First-principles data

* Cd1 Hg1 Se3 Zn1 (Cc, No. 9): TPSSh calculated band gap 1.0 eV
* ordered Rb<sub>1.5</sub>K<sub>0.5</sub>S (P-4m2, No. 115): TASK mean electron effective mass 0.44 electron masses
* K1 Na2 Sb1 (R3m, No. 160): WC calculated smallest direct gap 0.226 eV [observed: K1 Na2 Sb1 (cubic, AlCu2Mn type, Fm-3m): band gap = 1.0 eV (p-type)]
* Mg1 Pd3 Sc2 (P4/mmm, No. 123): PBEsol+DMFT largest lasting moment of a d shell in the paramagnet 0.015 μB, largest instantaneous moment of a d shell 0.740 μB, mass enhancement of the quasiparticles 1.005
* Al4 Au1 Si1 (P4/mmm, No. 123): PET-OMat-S (machine-learned potential) volume 18 Å³ per atom
* Ga1 Hf2 Ti1 (P4/mmm, No. 123): HSE06 hybrid DFT calculated band gap 0.0 eV
* FeB-type MnB, (100) plane strained biaxially by -2%: DFT (PBEsol) lowest optical phonon at the zone centre (negative if imaginary) 238.3 cm⁻¹
* Ga1 H6 Y1 (R-3m, No. 166): rVV10 volume 9 Å³ per atom
* Ta1 W5 (P-3m1, No. 164): HSE06 hybrid DFT volume 16 Å³ per atom
* Cd1 P2 Si1 (I-42d, No. 122), under uniaxial strain of +2.4% in the [110] direction: r2SCAN meta-GGA lattice constant a 5.765 Å, lattice constant c 10.32 Å, density 3.922 g/cm³, mean distance to the nearest neighbour 2.335 Å, shortest distance from P to its first shell of neighbours 2.256 Å, longest distance from P to its first shell of neighbours 2.596 Å [observed: unstrained Cd1 P2 Si1 (I-42d): a = 5.68, c = 10.44 Å; unstrained Cd1 P2 Si1 (chalcopyrite, I-42d): density = 4 g/cm³]
* Ru3 Ta4 W1 (P4/mmm, No. 123): MACE-MPA-0 (machine-learned potential) formation energy -0.3 eV per atom
* Cs3K2LiSb2 (R-3m): r2SCAN meta-GGA static dielectric constant 13
* Al2 Ga1 N4 Sc1 (Pm, No. 6), at a pressure of 16 GPa: r2SCAN meta-GGA lattice constant a 4.897 Å, lattice constant b 3.153 Å, lattice constant c 5.567 Å, density 4.340 g/cm³, mean distance to the nearest neighbour 1.869 Å, shortest distance from Ga to its first shell of neighbours 1.909 Å
* Mo2 Se6 Ti1 (C2/m, No. 12): rVV10 (remark: without LO-TO splitting) highest zone-center phonon frequency 309 cm⁻¹
* zinc-blende InP (F-43m, No. 216), (110) plane strained biaxially by -2%: DFT (PBEsol) energy relative to the unstrained cell 8.323 meV/atom, mean in-plane stress, positive in tension -2.629 GPa
* RbGaPH (P63mc): DFT-LDA calculated band gap 1.5 eV